Simulation summary

Formula & Symmetry & System & Functional & Remark & Result & experiment \\
\hline
HgB2TiO6 & R-3 & - & MACE-MPA-0 (machine-learned potential) & without LO-TO splitting & highest Γ-point phonon frequency 1146 cm⁻¹ & - \\
GaAl2P3 & Cm & - & PBE & - & energy difference ΔE with respect to the Imm2 ordered configuration -0.280 meV/atom & - \\
CdCl2 & R-3m & +2% uniaxial strain along [11-20] & LDA & - & strain energy 1.206 meV/atom; tension-positive uniaxial stress 0.968 GPa & - \\
orthorhombic CaCl2 & Pnnm & +2.4% biaxial strain in the (010) plane, other dimensions held & HSE06@PBE & - & computed band gap Eg 6.67 eV & unstrained CaCl2 (Pnnm): band gap = 10.5 eV (single crystal, XPS and quantum yield) \\
Cu2InGaO4 & P-3m1 & - & PBEsol & - & electron band mass 0.46 m₀ & - \\
MgPb2TeO6 & Fm-3m & - & MACE-MPA-0 (machine-learned potential) & - & mean atomic volume 13.2 Å³/atom & volume = 12.79 Å³/atom (diffraction) \\
CdZnS2 & R3m & - & WC & - & computed smallest valence-to-conduction band gap at the same k-point 1.223 eV & - \\
CoNi2Ge6 & I4/mmm & on the lattice of CoNi2Si6 & PBEsol & - & electronic density of states near the Fermi level (within about 0.2 eV) 0.240 states/eV per atom & - \\
Na2ReMoO6 & R-3 & +3.6% shear strain between [1-100] and [0001] & r2SCAN+rVV10 & - & electronic density of states near the Fermi level (within about 0.2 eV) 0.278 states/eV per atom & - \\
HfS3 & P21/m & - & GW (G0W0 from PBE) & - & computed smallest valence-to-conduction band gap at the same k-point 1.984 eV & HfS3 (monoclinic ZrSe3-type, P21/m): smallest direct gap = 2.3 eV (nanostructure, UV-vis-NIR absorption) \\
LiFeZr2F11 & C2/m & - & r2SCAN & - & magnetic moment per atom 0.27 μ_B/atom & - \\
PbAl2HfO6 & P4/mmm & - & LDA & doubtful & mh* (harmonic average over directions) 0.461 m₀ & - \\
NaCoTiO4 & Pnma & - & PBE+U & - & E_f -2.40 eV atom⁻¹ & - \\
Ca2Ni2Zn & C2/c & - & PBE & - & mean atomic volume 19.4 Å³/atom & - \\
InBi5 & P-62m & - & MACE-MPA-0 (machine-learned potential) & - & E_f 0.09 eV atom⁻¹ & - \\
Ta2O5 & I4/mmm & - & PBE & doubtful: it includes the strain energy of another functional's geometry & total energy with respect to the C2/m structure 111.6 meV/atom & - \\